Simulation summary

At the isotropic Eliashberg theory in PBEsol level, KCu2S2 (I4/mmm) shows a T_c (isotropic Migdal–Eliashberg) of 0.0 K.

According to r2SCAN+rVV10, CsI₂F₃ (No. 139) has a heat of formation of -1.6 eV/atom.

At the PBEsol, fully quasi-harmonic level, NdOs₂B₂ (No. 70) shows a mean linear thermal expansion coefficient at 300 K (full QHA, PBEsol) of 4.4 ppm/°C.

According to r2SCAN+U, Li₂TiO₃ (No. 15) has a magnetization M of 0.0 μ_B/atom.

According to DD-r2SCANH with spin-orbit coupling, SrMgTaN₃ (No. 9) has an E_g^dir − E_g (DD-r2SCANH) of 0.12 eV.

According to r2SCAN meta-GGA, KIn₄ (No. 139) has a room-temperature resistivity of 20 μΩ·cm.

At the r2SCAN meta-GGA level, MgGa₂ (No. 74) shows a crystallographic density D_x of 4.91 g cm⁻³, a formation energy with respect to competing phases of 40 meV/atom, a cohesion energy of 2.57 eV/atom and a N(E_F) of 0.32 per eV per atom.

According to r2SCAN meta-GGA, KCd2 (P63/mmc) has a calculated energy band gap of 0.0 eV.

At the r2SCAN meta-GGA level, GaS (No. 58) shows a calculated minimum direct band gap of 2.44 eV. In the lab, GaS (P63/mmc) shows a smallest direct gap of 3.05 eV.

At the HSE06 hybrid DFT level, KTaN₂ (No. 122) shows a calculated minimum direct band gap of 3.67 eV, a crystallographic density D_x of 5.58 g cm⁻³ and a formation energy with respect to competing phases of 7 meV/atom. In the lab, KTaN2 (Pbca) shows a band gap of 2.5 eV (powder, diffuse reflectance).

At the r2SCAN meta-GGA level, MoTcAlSi₂ (No. 107) shows a heat of formation of -0.4 eV/atom.

At the r2SCAN meta-GGA level, NaAg4Sb2 (R-3m) shows a V/N of 23 A^3/atom.

At the r2SCAN+rVV10 with independent particles and HSE06's gap level, C₃N₄ (No. 63) shows an ion-clamped dielectric constant within the independent-particle approximation (IPA) of 4.60, a spread in the absorption edge across light polarizations of 0.49 eV, a maximum theoretical power conversion efficiency (PCE) of a solar absorber layer 500 nm thick of 3.5 % and an α at λ = 589 nm of 0.00 per μm.

At the HSE06+D3 level, WMoS4 (P-6m2) shows a V/N of 18 A^3/atom.

At the r2SCAN meta-GGA level, La₆MgSn (No. 225) shows a magnetization M of 0.1 μ_B/atom.

At the r2SCAN meta-GGA level, KCu₂S₄ (No. 115) shows a magnetization M of 0.0 μ_B/atom.